crystal	symmetry	case	functional	remark	result	observed
Sc3As2	Pnma	-	PBEsol	-	density of states within about 0.4 eV of the Fermi level 0.816 states/eV per atom	-
Mg2Sc6N	Fm-3m, #225	neutral scandium interstitial, 36 atoms/cell	PBEsol	-	density of states within about 0.4 eV of the Fermi level 1.147 states/eV per atom	-
Mn3Ga	P21/m, #11	-	LDA	doubtful	density of states within about 0.4 eV of the Fermi level 1.240 states/eV per atom; spin polarisation near the Fermi level 2.68 %; largest spin moment on one atom 1.687 μB	Mn3Ga (I4/mmm): ordered moment 3 μB (powder, for Mn, neutron diffraction)
HfZrZn4	F-43m, #216	neutral zirconium vacancy defect, 24 atoms/cell	PBEsol	-	density of states within about 0.4 eV of the Fermi level 0.754 states/eV per atom	-
Mn2Al5	R-3m, #166	chromium-for-manganese substitution, 1 of 8 replaced	LDA	-	density of states within about 0.4 eV of the Fermi level 0.542 states/eV per atom	-
SrNbO3	I4/mcm	neutral H interstitial, 30-atom cell	r²SCAN	-	density of states within about 0.4 eV of the Fermi level 0.239 states/eV per atom	-
HfTa4VC4	P2/m, #10	-	r²SCAN	-	density of states within about 0.4 eV of the Fermi level 0.319 states/eV per atom	-
Zr2CoZn	P4/mmm, #123	indium-for-zinc substitution, 1 of 8 replaced	PBEsol	-	density of states within about 0.4 eV of the Fermi level 0.771 states/eV per atom; net spin moment of the cell 0.000 μB; largest spin moment on one atom 1.011 μB	-